First-principles data

| Formula | Space group | experimental value | Functional | Calculated band-gap energy [eV] |
|---|---|---|---|---|
| UPt2Si2 | I4/mmm | UPt2Si2 (P4/nmm): band gap 0 eV (a metal, no gap) | HSE06 hybrid DFT | 0.00 |